First-principles data

r2SCAN meta-GGA gives rhombohedral In₃O₂ in R-3m a density of states within about 0.2 eV of the Fermi level of 0.347 states/eV per atom.
SOGGA gives tetragonal LaTeF in P4/nmm (remark: without LO-TO splitting) a top optical phonon of 263 cm-1.
DFT-LDA gives orthorhombic Sn₄SiGe₃ in Pmm2 (remark: doubtful: it includes the strain energy of another functional's geometry) an energy of formation of 0.09 eV/atom.
r2SCAN meta-GGA gives tetragonal Ta₄MoPd in P4/mmm an energy of formation of -0.13 eV/atom.
r2SCAN meta-GGA predicts that Ruddlesden-Popper Ba2SnO4 in I4/mmm (+1.5% shear strain between [001] and [100]) has an energy relative to the unstrained cell of 0.502 meV/atom and a shear stress of 0.652 GPa.
PET-OMat-S (machine-learned potential) predicts that orthorhombic Zr₂AuP in Amm2 has a volume of 19.0 Å³/atom.
PET-OMAD-S (machine-learned potential) predicts that Sc4SiSe3 in I4/mmm has a volume of 19.7 Å³/atom.
r2SCAN meta-GGA predicts that Tl3VO4 in Imm2 (+0.75% uniaxial strain along [100]) has a longest distance from V to its first shell of neighbours of 1.731 Å and a mean transverse strain of -0.254 %.
r2SCAN meta-GGA gives Ba2CuAgO3 in Cm (remark: doubtful) a hole mass (harmonic mean over directions) of 3.778 m_e.
DFT (PBEsol) gives orthorhombic Ge₂N₂O in Cmc2₁ (+0.8% biaxial strain in the (001) plane) a volume of 14.1 Å³/atom. As measured, unstrained Ge2N2O (Cmc21) has a volume of 13.68 Å³/atom (diffraction).
rVV10 gives monoclinic ZrTeS₄ in P2/m (+5.4% shear strain between [100] and [010]) an energy relative to the unstrained cell of 2.201 meV/atom and a shear stress of 0.529 GPa.
WC predicts that NbRhPb in F-43m has a hole mass (harmonic mean over directions) of 0.417 m_e.